DFT results

Formula & Symmetry & Case & Functional & Remark & Result & lab value \\
\hline
CuKTe & P6$_{3}$/mmc & - & r2SCAN+rVV10 & - & volume 27.9 Å³/atom & volume = 28.57 Å³/atom (diffraction) \\
ilmenite-type manganese metastannate & R$\bar{3}$ & - & r2SCAN & - & shear modulus 54 GPa; Young's modulus 145 GPa & - \\
Fe7Al(PO4)8 & P1 & (001) surface & r2SCAN+U & - & surface energy 0.68 J/m2 & - \\
B20 NiSi & P213 & - & PBEsol & - & magnetic moment 0.00 μB/atom & - \\
Rh$_{4}$Ru & R$\bar{3}$m & (0001) surface plane & RPBE & - & adsorption energy of CO by RPBE -1.674 eV & - \\
η-Nb$_{3}$Ni$_{2}$Si & - & (111) surface plane & r2SCAN & - & adsorption energy of whole H2O in r2SCAN -1.08 eV & - \\
BCoFe & Fmmm & (131) surface plane & r2SCAN & - & adsorption energy of F by r2SCAN -0.689 eV & - \\
Cd$_{2}$OTe & I$\bar{4}$2d & - & r2SCAN with spin-orbit coupling & - & band gap by r2SCAN with spin-orbit coupling 0.03 eV & - \\
CdGd$_{2}$Mg$_{3}$ & P6$_{3}$/mmc & - & r2SCAN & - & shear modulus 28 GPa; Young's modulus 71 GPa & - \\
MnSb2O6 & P321 & - & r2SCAN+U & - & formation energy -1.79 eV/atom & - \\
Hg$_{3}$MgS$_{4}$ & P$\bar{4}$3m & - & DD-r2SCANH with spin-orbit coupling & - & calculated band gap 1.53 eV & - \\
Ga$_{16}$La$_{15}$O$_{48}$Y & R32 & - & HSE06 & - & formation energy -2.79 eV/atom & - \\
AgAsSe & Pnma & (010) surface plane, slab: large & RPBE & relaxed again to a b axis 7% longer than its try's & adsorption energy of OH by RPBE -0.02 eV; adsorption energy of OOH by RPBE 3.40 eV; adsorption energy of OH less that of OOH by RPBE -3.41 eV & - \\
HfZr2N & Cmc21 & (010) surface & r2SCAN & - & adsorption energy of H by r2SCAN -1.20 eV & - \\
Sc2InSe4 & C2/m & - & r2SCAN & - & bulk modulus 43 GPa & - \\
samarium oxyiodide & P4/nmm & - & HSE06+D3 & 4f moments left out & magnetic moment 0.00 μB/atom & - \\
B$_{2}$O$_{6}$PbSn & R$\bar{3}$ & - & r2SCAN & - & depth of the self-trapped hole's level 1.54 eV; hole self-trapping energy 0.56 eV & - \\
AsKMg & P4/nmm & (001) surface plane & the study of adsorption in HSE06+D4 (starting from r2SCAN+rVV10's structures) & at this coverage & adsorption energy of H by HSE06+D4 1.30 eV & - \\
AgAl$_{3}$Y$_{2}$ & R$\bar{3}$m & - & r2SCAN & - & magnetic moment 0.00 μB/atom & - \\
NTi$_{2}$Zn MAX phase & - & - & r2SCAN & - & volume 13.0 Å³/atom & - \\
Al$_{2}$Ir$_{3}$Ti$_{3}$ & R$\bar{3}$m & - & r2SCAN & - & magnetic moment 0.21 μB/atom & - \\
Ag$_{5}$Ba$_{2}$Zn$_{5}$ & Amm2 & - & r2SCAN+rVV10 & - & density 7.51 g/cm³; energy above competing phases 4 meV/atom; cohesive energy 2.61 eV/atom; states at Fermi level 0.50 per eV per atom & - \\
zinc tungstate & P2/c & - & PBEsol & - & bulk modulus 157 GPa & bulk modulus = 145 GPa (wolframite, powder, high-pressure x-ray diffraction) \\
CaO$_{9}$V$_{4}$ & P4/n & - & r2SCAN & - & energy of a vacancy of O in a face 5.16 eV & - \\
NiO$_{4}$Te & P2$_{1}$/c & - & HSE06 & - & formation energy -1.14 eV/atom & - \\
lead metastannate & I4/m & (120) surface plane & r2SCAN & - & surface energy 0.38 J/m2 & - \\
Ag$_{24}$P$_{7}$SbSe$_{32}$ & Cm & - & HSEsol & - & volume 24.1 Å³/atom & - \\
Mo$_{4}$O$_{24}$P$_{7}$ & P$\bar{1}$ & - & r2SCAN+U & - & density 3.45 g/cm³; energy above competing phases 21 meV/atom & - \\
Co$_{5}$Fe$_{2}$Si & Pbam & (201) surface plane & r2SCAN & - & work function 4.82 eV & - \\
WIr2 & Pnma & (103) surface & r2SCAN & - & work function 5.02 eV & - \\
TiMoB & Cmcm & (101) surface & r2SCAN+rVV10 & - & work function 4.59 eV & - \\
BFe$_{4}$Gd & P6/mmm & (10$\bar{1}$1) surface plane & r2SCAN & - & surface energy 2.17 J/m2 & - \\